{"formula": "orthorhombic TaMnFe", "sg": "Amm2", "case": "-3% uniaxial strain along [100]", "xc": "PBEsol", "average DOS within approximately ±0.4 eV of the Fermi level [states/eV per atom]": 1.299, "spin polarization near E_F [%]": -2.16, "maximum atom-resolved spin moment [μ_B]": 0.556, "strain energy [meV/atom]": 12.72, "tension-positive uniaxial stress [GPa]": -10.78}
{"formula": "InBN2", "sg": "R3", "case": "on the lattice of ScBN2", "xc": "PBEsol", "remark": "doubtful", "average DOS within approximately ±0.4 eV of the Fermi level [states/eV per atom]": 0.108}
{"formula": "hcp scandium", "sg": "P63/mmc", "xc": "PBE", "average DOS within approximately ±0.4 eV of the Fermi level [states/eV per atom]": 1.757, "Hill shear modulus [GPa]": 31.77, "E_VRH [GPa]": 79.77, "C11 [GPa]": 100.8, "C12 [GPa]": 37.64, "C13 [GPa]": 27.99, "experiment": "shear modulus = 29.1 GPa (CRC handbook value), Young's modulus = 75.5 GPa (hcp, polycrystal, 296 K), C11 = 95 GPa, C12 = 45.7 GPa (α, hexagonal close-packed, single crystal, 293 K, adiabatic), C13 = 29.4 GPa (single crystal)"}
{"formula": "hexagonal Zr2Ta3NbN6", "sg": "P-6m2", "xc": "PBEsol", "average DOS within approximately ±0.4 eV of the Fermi level [states/eV per atom]": 0.284}
{"formula": "monoclinic Ti5S8", "sg": "C2/m", "case": "+2.4% biaxial strain in the (001) plane, other dimensions held", "xc": "GFN1-xTB (tight binding)", "remark": "doubtful: it relaxed to a cell whose proportions differ from the given one's by over 8%", "average DOS within approximately ±0.4 eV of the Fermi level [states/eV per atom]": 1.587, "strain energy [meV/atom]": 10.20, "avg. in-plane stress (+ = tension) [GPa]": 3.164}
{"formula": "hexagonal Ta6AlSiC4", "sg": "P-6m2", "xc": "LDA", "average DOS within approximately ±0.4 eV of the Fermi level [states/eV per atom]": 0.324}
{"formula": "trigonal TiTaNb4N6", "sg": "P3m1", "xc": "LDA", "average DOS within approximately ±0.4 eV of the Fermi level [states/eV per atom]": 0.291}
{"formula": "cubic Zn3S4", "sg": "Fd-3m", "case": "on the lattice of Co3S4", "xc": "PBE", "average DOS within approximately ±0.4 eV of the Fermi level [states/eV per atom]": 0.515}
{"formula": "tetragonal AlTaSe4", "sg": "I41md", "xc": "r2SCAN", "average DOS within approximately ±0.4 eV of the Fermi level [states/eV per atom]": 0.196}
{"formula": "monoclinic In3Ga3N4As2", "sg": "Cm", "case": "+3% biaxial strain in the (001) plane, other dimensions held", "xc": "PBEsol", "average DOS within approximately ±0.4 eV of the Fermi level [states/eV per atom]": 0.092, "avg. in-plane stress (+ = tension) [GPa]": 4.093}
{"formula": "Hg-1223 (HgBa2Ca2Cu3O8)", "xc": "PBEsol", "remark": "doubtful", "average DOS within approximately ±0.4 eV of the Fermi level [states/eV per atom]": 0.150}
{"formula": "orthorhombic Ru5Si3", "sg": "Pbam", "case": "+2.4% uniaxial strain along [001], other dimensions held", "xc": "PBE", "remark": "doubtful", "average DOS within approximately ±0.4 eV of the Fermi level [states/eV per atom]": 0.722}
{"formula": "orthorhombic WGeSi", "sg": "Amm2", "case": "+1% uniaxial strain along [010]", "xc": "r2SCAN", "remark": "doubtful", "average DOS within approximately ±0.4 eV of the Fermi level [states/eV per atom]": 0.143}
{"formula": "monoclinic InBeN", "sg": "P21/c", "xc": "PBEsol", "average DOS within approximately ±0.4 eV of the Fermi level [states/eV per atom]": 0.090, "Hill shear modulus [GPa]": 51.24, "E_VRH [GPa]": 127.1, "Poisson's ratio (Hill)": 0.240, "aggregate compressional wave velocity V_P [km/s]": 5.084, "S-wave velocity of the polycrystalline material [km/s]": 2.972}
{"formula": "orthorhombic Hf2TiVO8", "sg": "Cmm2", "xc": "PBEsol", "remark": "doubtful: the average over energy may be far from the value at the Fermi level itself, and can even change the other way", "average DOS within approximately ±0.4 eV of the Fermi level [states/eV per atom]": 0.280, "spin polarization near E_F [%]": 96.73}
{"formula": "orthorhombic Hf3Nb5N8", "sg": "Fmm2", "case": "-1.5% biaxial strain in the (001) plane", "xc": "PBEsol", "remark": "doubtful: the average over energy may be far from the value at the Fermi level itself, and can even change the other way", "average DOS within approximately ±0.4 eV of the Fermi level [states/eV per atom]": 0.328}
{"formula": "orthorhombic Nb3CrO8", "sg": "Immm", "xc": "PBE", "average DOS within approximately ±0.4 eV of the Fermi level [states/eV per atom]": 0.365, "spin polarization near E_F [%]": -32.48, "maximum atom-resolved spin moment [μ_B]": 2.665}
{"formula": "orthorhombic WMo2VS8", "sg": "Pmm2", "case": "+1.5% biaxial strain in the (001) plane", "xc": "PBE+D3(BJ)", "average DOS within approximately ±0.4 eV of the Fermi level [states/eV per atom]": 0.246, "strain energy [meV/atom]": 3.215, "avg. in-plane stress (+ = tension) [GPa]": 2.055}
{"formula": "cubic Cu4Zn4AsP3", "sg": "P-43m", "case": "+3% biaxial strain in the (001) plane", "xc": "r2SCAN+rVV10", "average DOS within approximately ±0.4 eV of the Fermi level [states/eV per atom]": 0.073, "avg. in-plane stress (+ = tension) [GPa]": 2.982}
{"formula": "orthorhombic MnFe2CoNi8", "sg": "Pmm2", "case": "-0.8% biaxial strain in the (010) plane", "xc": "PBEsol", "average DOS within approximately ±0.4 eV of the Fermi level [states/eV per atom]": 0.844, "spin polarization near E_F [%]": -35.47, "maximum atom-resolved spin moment [μ_B]": 3.131}
{"formula": "hexagonal KCu4In6", "sg": "P-6m2", "xc": "r2SCAN", "remark": "doubtful", "average DOS within approximately ±0.4 eV of the Fermi level [states/eV per atom]": 0.319}
{"formula": "orthorhombic Si7C9", "sg": "Pmm2", "case": "at 0.5 GPa", "xc": "r2SCAN+rVV10", "average DOS within approximately ±0.4 eV of the Fermi level [states/eV per atom]": 0.051}
{"formula": "L10 NiPt", "sg": "P4/mmm", "case": "spins alternating (100) planes", "xc": "PBEsol", "average DOS within approximately ±0.4 eV of the Fermi level [states/eV per atom]": 1.724, "maximum atom-resolved spin moment [μ_B]": 0.000, "E − E(FM start) [meV per Ni atom]": 17.88, "experiment": "Ni0.5Pt0.5 (alloy, Fm-3m): ordered moment = 0.28 μB (for Ni, magnetic diffuse neutron scattering)"}
{"formula": "hexagonal LuFe6Ge3Si3", "sg": "P-6m2", "case": "+2.4% uniaxial strain along [0001], other dimensions held", "xc": "PBE", "average DOS within approximately ±0.4 eV of the Fermi level [states/eV per atom]": 0.787, "spin polarization near E_F [%]": -39.08, "maximum atom-resolved spin moment [μ_B]": 1.418}
{"formula": "trigonal AgCu6In5", "sg": "P3m1", "case": "at 8 GPa", "xc": "r2SCAN", "average DOS within approximately ±0.4 eV of the Fermi level [states/eV per atom]": 0.319}
{"formula": "monoclinic MoVSn2Se8", "sg": "P2/m", "case": "at 2 GPa", "xc": "rev-vdW-DF2", "average DOS within approximately ±0.4 eV of the Fermi level [states/eV per atom]": 0.566}
{"formula": "tetragonal Mg7MnAs4", "sg": "P-42m", "case": "at 2 GPa", "xc": "PBE", "average DOS within approximately ±0.4 eV of the Fermi level [states/eV per atom]": 0.498, "spin polarization near E_F [%]": -32.13, "maximum atom-resolved spin moment [μ_B]": 3.174}
{"formula": "monoclinic SnSiGe2", "sg": "Cm", "case": "Cm order with 44% unlike pairs", "xc": "RPBE", "average DOS within approximately ±0.4 eV of the Fermi level [states/eV per atom]": 0.073}
{"formula": "HfAl", "sg": "P-6m2", "xc": "PBEsol", "average DOS within approximately ±0.4 eV of the Fermi level [states/eV per atom]": 0.946}
{"formula": "monoclinic HfTi7N8", "sg": "P2/m", "case": "-1% biaxial strain in the (100) plane", "xc": "LDA", "average DOS within approximately ±0.4 eV of the Fermi level [states/eV per atom]": 0.375, "strain energy [meV/atom]": 3.962, "avg. in-plane stress (+ = tension) [GPa]": -6.793}
{"formula": "Y3Pt4", "sg": "R-3", "xc": "PBEsol", "average DOS within approximately ±0.4 eV of the Fermi level [states/eV per atom]": 0.424}
{"formula": "tetragonal Pb3ZrNb2O9", "sg": "P4/mmm", "case": "-2% biaxial strain in the (001) plane", "xc": "r2SCAN", "average DOS within approximately ±0.4 eV of the Fermi level [states/eV per atom]": 0.278, "avg. in-plane stress (+ = tension) [GPa]": -8.507}